DFT (r2SCAN) predicts that hydrogen at an interstitial site in Sc₂VC₂ (space group No. 164) has an E_bind (single H interstitial) of 1.10 eV, a V(host + one H atom) − V(host) of -0.5 Å^3 and a total magnetic moment of the cell with one extra H atom relative to the pristine cell of 0.00 μ_B. r2SCAN+D4 predicts that Lu2TaS6 (space group P-31m) has a cell volume per atom of 22.8 Å^3/atom. hybrid DFT (HSE06) gives CaC₂-II a calculated min. direct gap of 4.03 eV. r2SCANh predicts that Ge₂MoN₄ (space group No. 187) has a calculated band gap of 1.26 eV. r2SCAN+rVV10 predicts that V₂W₈Mo₂O₃₅ (space group No. 2) has a cell volume per atom of 13.3 Å^3/atom. r2SCAN+rVV10 gives a (011̄2) slab of Bi₄In₂S₉ (space group No. 165) a surface energy σ of 0.40 J/m^2. DFT (r2SCAN) gives TiNi₁₂Si₃ (space group No. 229) a density of 8.16 g/cm3, a formation energy with respect to competing phases of 17 meV per atom, an atomisation energy per atom of 5.09 eV per atom and a D(EF) of 0.42 per eV per atom. DFT (r2SCAN) gives CsPb3O6 (space group Cmcm) a formation energy from the elements of -1.09 eV per atom. DFT (r2SCAN) predicts that In₅As₄P (space group No. 8) has a calculated band gap of 0.24 eV. r2SCAN+rVV10 gives NaSn₂O₃(OH)₃ (space group No. 8) a density of 4.69 g/cm3, a formation energy with respect to competing phases of 44 meV per atom and an atomisation energy per atom of 4.29 eV per atom. DFT (r2SCAN) predicts that Ba₈Zr₃Ta₄O₂₄ (space group No. 65) has a magnetic moment per atom of 0.00 μ_B/atom. DFT (r2SCAN) predicts that NaTaB₃ (space group No. 166) has a density of 6.77 g/cm3, a formation energy with respect to competing phases of 52 meV per atom, an atomisation energy per atom of 5.97 eV per atom and a D(EF) of 0.20 per eV per atom. DFT (r2SCAN) predicts that HfZrN (space group No. 156) has a highest magnetic moment on any atom of 0.04 μ_B, a magnetization of 0.05 T and an abs(P(EF)) of 14 %. DFT (r2SCAN) predicts that Rh₂CuAuZn₂Ge (space group No. 44) has a calculated band gap of 0.00 eV. r2SCAN+U gives BaCu₃Si₄O₁₂ (space group No. 12) a bulk elastic modulus of 103 GPa. hybrid DFT (HSE06) predicts that Ac₂O₂S (space group No. 164) has a calculated band gap of 4.17 eV. r2SCAN+rVV10 gives Na₂Sr₅Ca₄Sn₃O₄ (space group No. 65) a magnetic moment per atom of 0.00 μ_B/atom. DFT (r2SCAN) gives Rh₃Cu (space group No. 139) a formation energy from the elements of 0.03 eV per atom. DFT (r2SCAN) predicts that Ta₃Pt₃WSe₆S₈ (space group No. 147) has a cell volume per atom of 21.4 Å^3/atom. DFT (r2SCAN) predicts that the (0001) surface of Ra2Zr6N9 (space group P-31m) has a surface energy σ of 0.20 J/m^2. DFT (r2SCAN) gives a (101) slab of Ta₂CN (space group No. 141) an E_vac − EF of 3.23 eV. DFT (r2SCAN) gives GePBr (space group No. 58) a calculated band gap of 2.13 eV. r2SCAN+rVV10 predicts that a (011̄1) slab of GeTe₂ (space group No. 164) has a surface energy σ of 0.35 J/m^2. hybrid DFT (HSE06) gives LiGdSiO₄ (space group No. 91) a calculated band gap of 4.91 eV. hybrid DFT (HSE06) predicts that Be2GaGe2N5 (space group Cmc21) has a calculated band gap of 3.72 eV. r2SCAN+U+rVV10 predicts that Ni(BF₄)F (space group No. 2) has a shear elastic modulus of 21 GPa and a Young's modulus (Y) of 52 GPa. DFT (r2SCAN) predicts that PdSi (space group No. 139) has a cell volume per atom of 19.7 Å^3/atom. Experiment gives PdSi (Pnma) a volume of 14.51 Å³/atom (diffraction). DFT (r2SCAN) predicts that a (11̄0) slab of MgHfGe₃O₉ (space group No. 2) has a surface energy σ of 1.24 J/m^2. DFT (r2SCAN) predicts that Ti19N20 (space group Pmmm) has a calculated band gap of 0.00 eV. DFT (r2SCAN) gives SrSn₃O₄ (space group No. 190) a formation energy from the elements of -1.83 eV per atom. r2SCAN+rVV10 gives Ba₂Ge₂Te (space group No. 122) a calculated band gap of 1.07 eV. r2SCAN+U predicts that a (010) slab of wolframite-type MnMoO₄ (space group No. 13) has a valence band maximum below the vacuum level of 6.06 eV.